In2PCl (R3m) | PBE+D3(BJ) | effective mass of electrons: 0.20 m_0
B2 cobalt monoaluminide, in the CoFe lattice | DFT-LDA | electronic DOS in a window of about ±0.2 eV centered on the Fermi energy: 0.482 states/eV per atom | Fermi-surface average of v_F: 3.227 10⁵ m/s | largest local magnetic moment (spin contribution): 0.000 μ_B
TaNbMo2C2 (P3m1) | WC | cell volume per atom: 13.0 Å3/atom
AlCuTi2 (P4/mmm), -1% (001) biaxial strain | DFT (PBEsol) | electronic DOS in a window of about ±0.2 eV centered on the Fermi energy: 0.987 states/eV per atom
lonsdaleite germanium, +2.4% (0001) biaxial strain | GFN1-xTB (tight binding) | lowest q = 0 optical phonon frequency ν_opt (minus sign if imaginary): 49.90 cm⁻¹
cubic strontium titanium trioxide (Pm-3m) | r2SCAN+D3(BJ) | calculated band gap: 2.28 eV [experiment: band gap = 3.1 eV (perovskite, indirect)]
MoSeTe (P-6m2) | PBE+D3(BJ) (remark: doubtful) | ε_s: 18.1
niobium(III) nitride (NbN) (P63mc) | DFT (PBEsol) | cell volume per atom: 12.9 Å3/atom [experiment: NbN (Fm-3m): volume = 10.52 Å³/atom (diffraction)]
Ag2CoSn (Pm) | DFT (PBEsol) | electronic DOS in a window of about ±0.2 eV centered on the Fermi energy: 0.779 states/eV per atom | spin polarization P close to the Fermi level: -54.01 % | largest local magnetic moment (spin contribution): 1.392 μ_B
CuAu-ordered Ga2AsSb (P-4m2), +3% biaxial strain in the (001) plane, other dimensions held | DFT (PBEsol) | lowest q = 0 optical phonon frequency ν_opt (minus sign if imaginary): 63.90 cm⁻¹
cubic hafnium(IV) oxide | DFT-LDA (remark: doubtful: it includes the strain energy of another functional's geometry) | formation enthalpy: -3.85 eV atom⁻¹ [experiment: HfO2 (phase not stated): formation enthalpy = -271 kcal/mol, or -3.92 eV/atom (298 K)]
Sr2HfSnO6 (P4/m), -1% biaxial strain in the (001) plane | DFT-LDA | E_strained − E_unstrained: 2.619 meV atom⁻¹ | average in-plane normal stress (+ tensile, − compressive): -3.285 GPa
FeNi3 (Fm-3m) | SevenNet-l3i5 (machine-learned potential) | cell volume per atom: 11.1 Å3/atom [experiment: FeNi3 (Pm-3m): volume = 11.14 Å³/atom (diffraction)]
CuCoGe2 (Pmn21), -0.5% (100) biaxial strain | DFT (PBEsol) | lattice parameter a: 3.500 angstrom | b-axis lattice constant: 5.310 angstrom | c: 5.779 angstrom | ρ: 8.280 g cm⁻³ | average nearest-neighbor distance: 2.343 angstrom | minimum first-shell distance around Ge: 2.323 angstrom
VTiBa2O6 (P4/mmm) | DFT (PBEsol) | net magnetic moment μ: 0.06 μB/atom
In2ScAlN4 (R3m) | DFT (PBEsol) | ρ: 6.647 g cm⁻³ | average nearest-neighbor distance: 2.210 angstrom | lattice parameter a: 3.163 angstrom | c: 30.93 angstrom | average nearest-neighbor distance at the 6-coordinate In site: 2.294 angstrom